Computed values

Formula; Symmetry; Case; Method; Remark; Result; experiment
Co2NiSi6; C2/m; ordered C2/m structure; MACE-MPA-0 (machine-learned potential); -; formation energy per atom -0.47 eV per atom; -
BCSiV; R3m; lattice parameters set to BVCGe values; PBE+D3(BJ); -; mean Fermi speed 2.072 10⁵ m/s; -
pyrite-type SnO2; Pa-3; -2% biaxial strain in the (111) plane; DFT-PBE; -; atomic volume 11.3 Å³/atom; unstrained SnO2 (P42/mnm): volume = 11.91 Å³/atom (diffraction)
CoNa3O3; I-43m; -2.25% [001] uniaxial strain, lateral dimensions fixed; DFT-PBE; -; "average distance from each atom to its closest neighbor 2.016 Å; shortest Co–neighbor distance in the first coordination shell 1.780 Å; maximum distance from Co to its first-shell neighbors 1.785 Å"; -
ScMn2AlAs; I4mm; spins alternating (110) planes; DFT-PBEsol; -; net magnetization 0.00 μ_B/atom; -
O2Ti; P4_2/mnm; lattice parameters set to SnO2 values; DFT-HSE06; -; computed energy gap 2.81 eV; unstrained O2Ti (anatase, I41/amd): band gap = 3.2 eV (bulk)
WMoGe2Si2; P4mm; +0.5% uniaxial strain along [110]; DFT-PBE; -; "unit-cell parameter a 3.289 Å; lattice constant c 8.079 Å; density ρ 9.144 g/cm^3; average distance from each atom to its closest neighbor 2.643 Å; shortest Si–neighbor distance in the first coordination shell 2.630 Å; maximum distance from Si to its first-shell neighbors 2.766 Å"; -
Ge3N4; I-43d; +0.75% (111) biaxial strain; DFT-PBEsol; -; atomic volume 11.4 Å³/atom; -
Si4TaTi2Zr; Cmmm; -; optB88-vdW; -; near-Fermi-level density of states (DOS, window half-width ≈ 0.2 eV) 0.572 states/eV per atom; -
C5GePb6; P3m1; -; rVV10; -; computed energy gap 0.00 eV; -
CrCuInAl; P4mm; -; PET-OMat-S (machine-learned potential); not the ground state; lowest ω_opt(Γ) (< 0 if imaginary) 103.4 cm^-1; -
B1 PbS; -; [001] axis strained uniaxially by +2.4%; DFT-PBEsol; -; "energy difference ΔE with respect to the unstrained lattice 6.067 meV per atom; uniaxial stress (+ tensile, − compressive) 2.998 GPa"; -
HfS4V; P-6m2; -; PBE+D3(BJ); -; net magnetization 0.13 μ_B/atom; -
ordered Ga0.5Al0.5N; Cm; +1.2% (001) biaxial strain; DFT-PBE; -; "directionally averaged hole effective mass (harmonic mean) 0.697 mₑ; energy difference ΔE with respect to the unstrained lattice 3.439 meV per atom; average in-plane stress (tensile positive) 4.152 GPa"; -
Cu2GaO4Sc; P-3m1; -; DFT-r2SCAN; without LO-TO splitting; highest phonon wavenumber at q = 0 (without LO–TO splitting) 753 cm^-1; -
Bi3In5; I4/mcm; under 1 GPa pressure; DFT-r2SCAN; -; volume strain ε_V -2.151 %; -
Hf3SSe5; R3; -0.5% (0001) biaxial strain; HSE06@PBE; -; computed direct band gap 2.082 eV; -
Li2S; P4_2/mnm; -; PBEsol+D3(BJ); -; directionally averaged hole effective mass (harmonic mean) 0.816 mₑ; -
CoNi4Cu5; P-6m2; at 5 GPa; DFT-PBEsol; -; volume strain ε_V -2.388 %; -
Ag6AlSb; Pmm2; -; DFT-PBE; -; formation energy per atom -0.01 eV per atom; -
InPdSn4Y2; P4/mmm; [110] axis strained uniaxially by -3%; PET-OMat-S (machine-learned potential); -; atomic volume 23.9 Å³/atom; -
TaWNi6; P-6m2; -; DFT-PBEsol; -; atomic volume 11.7 Å³/atom; -
Sc2InBN4; P2/m; -; DFT-PBEsol; doubtful: the gap is so narrow that the bands may be inverted; conduction-band effective mass 0.28 mₑ; -
GeTe; -; atomically thin sheet; DFT-PBEsol; -; computed energy gap 0.60 eV; -